Calculated properties

crystal & symmetry & system & functional & remark & result & lab value \\
\hline
Co$_{4}$AlNb & No. 216 & - & GGA-PBEsol & - & density 8.357 g/cm³; mean distance to the nearest neighbour 2.440 Å; lattice constant a 6.563 Å; mean distance from the Al site to its 16 nearest neighbours 2.749 Å & - \\
Pd$_{3}$V & No. 221 & (111) in-plane biaxial strain of +1.6% & MEAM (force field) & not the ground state & lowest optical phonon at the zone centre (negative if imaginary) 133.6 cm⁻¹ & - \\
L10 IrTi & - & - & PBEsol+DMFT & - & largest lasting moment of a d shell in the paramagnet 0.147 μB; largest instantaneous moment of a d shell 1.572 μB; mass enhancement of the quasiparticles 1.129 & - \\
AgAl3 & C2/c & - & r²SCAN & - & electron-phonon coupling constant λ 0.454; electrons' mean free path at 300 K 12.24 nm & - \\
ZrRh3 & R-3m & - & mBEEF & - & density of states within about 0.4 eV of the Fermi level 0.768 states/eV per atom & - \\
Pt$_{3}$TeS$_{5}$ & No. 8 & - & r2SCAN+D3(BJ) & - & lowest optical phonon at the zone centre (negative if imaginary) 57.45 cm⁻¹ & - \\
CsSiS$_{3}$ & No. 2 & fixed CsSiSe$_{3}$ cell & r²SCAN & - & lowest optical phonon at the zone centre (negative if imaginary) 22.53 cm⁻¹ & - \\
CdMg$_{5}$S$_{3}$Se$_{3}$ & No. 25 & - & vdW-DF2 & - & volume 21 Å³ per atom & - \\
NiV$_{5}$ & No. 65 & - & HSE06 & - & formation energy -0.1 eV per atom & - \\
Cr2InB2 & Cmmm & +3% uniaxial strain along [010] & GGA-PBEsol & - & volume 11 Å³ per atom & - \\
AlScN$_{2}$ & No. 115 & at 1.5 gigapascals & PET-MAD-S 1.6 (machine-learned potential) & - & mean lattice thermal conductivity at 300 K 92.01 W/(m K); lattice thermal conductivity across the c axis at 300 K 103.8 W/(m K); lattice thermal conductivity along the c axis at 300 K 68.45 W/(m K); mean lattice thermal conductivity at 300 K with a single isotope of each element 92.08 W/(m K) & - \\
Sr$_{3}$BaCl$_{4}$I$_{4}$ & No. 107 & - & HSE06 & without LO-TO splitting & highest zone-center phonon 157 cm⁻¹ & - \\
BiAuCa$_{2}$ & No. 225 & - & HSE06 & without LO-TO splitting & highest zone-center phonon 172 cm⁻¹ & - \\
GaB$_{2}$P$_{3}$ & No. 156 & at 16 gigapascals & r²SCAN & - & volume 13 Å³ per atom & - \\
Zn$_{2}$Ni$_{3}$CoSc$_{6}$ & No. 107 & - & HISS & doubtful: the cells may be in different spin or electronic states, so their differences needn't come from the stated change & volume 16 Å³ per atom & - \\
Ti$_{4}$HfS$_{4}$Se$_{6}$ & No. 156 & - & HSE06+D3(BJ) & - & calculated band gap 0.0 eV & - \\
Ag$_{3}$Pt & No. 221 & uniaxial strain ∥ [001]: +1% & EAM (force field) & - & volume 16 Å³ per atom & - \\
Zn$_{4}$Mg$_{3}$S$_{5}$Se$_{2}$ & No. 160 & - & GGA-PBEsol & without LO-TO splitting & highest zone-center phonon 396 cm⁻¹ & - \\
yavapaiite-type HfBaP$_{2}$O$_{8}$ & - & uniaxial strain ∥ [001]: -1.5% & HSE06+BSE & - & binding energy of the lowest direct exciton 1.339 eV; energy of the lowest bright exciton 5.722 eV; refractive index at 589 nm with excitons 1.781 & - \\
Ru$_{2}$Nb & No. 187 & - & GGA-PBEsol & - & elastic constant C33 480.3 GPa; elastic constant C44 50.76 GPa; Drude plasma energy (mean over directions) 5.944 eV; Drude plasma energy (in the basal plane) 6.667 eV; Drude plasma energy (along c) 4.135 eV; resistivity times mean free path, ρλ (mean over directions) 7.286 10⁻¹⁶ Ω m² & - \\
Zn$_{2}$La$_{3}$Ge & No. 123 & - & HSE06 & doubtful: it includes the strain energy of another functional's geometry & formation energy -0.5 eV per atom & - \\
Pb$_{2}$Cs$_{2}$Br$_{3}$Cl$_{3}$ & No. 8 & - & B3LYP & - & calculated band gap 4.4 eV & CsPbBr1.5Cl1.5 (alloy, Pnma): band gap = 2.72 eV \\
Al$_{3}$GaP$_{3}$As & No. 25 & - & LDA & - & formation energy -0.5 eV per atom & - \\
HgS & No. 160 & - & r²SCAN & - & lowest optical phonon at the zone centre (negative if imaginary) 21.55 cm⁻¹ & - \\